[DFT-HSE06] Ir₁₀NiPt [I4/mmm, tetragonal]: V/N = 14 Å3/atom
[DFT-PBEsol] Mg₂Cu₃S₄Te [R3m, rhombohedral], -1.5% uniaxial deformation along [0001]: V/N = 20 Å3/atom
[DFT-PBEsol] InMoO₄F [C2/m, monoclinic], at 1.5 GPa: V/N = 16 Å3/atom
[DFT-r2SCAN] Mg₂SnZnO₄ [Pmm2, orthorhombic]: V/N = 12 Å3/atom
[mBEEF] La₂MgO₂ [I4/mmm, tetragonal]: V/N = 24 Å3/atom
[r2SCAN+rVV10] Ta₅Pd₂ [I4/mmm, tetragonal]: V/N = 17 Å3/atom
[r2SCAN+D3(BJ)-ATM] tetragonal LiYO₂ [I4₁/amd, tetragonal]: V/N = 13 Å3/atom; vs experiment: LiYO2 (P21/c): volume 12.87 Å³/atom (diffraction)
[DFT-PBEsol] NaAgPtH6 [P312]: V/N = 11 Å3/atom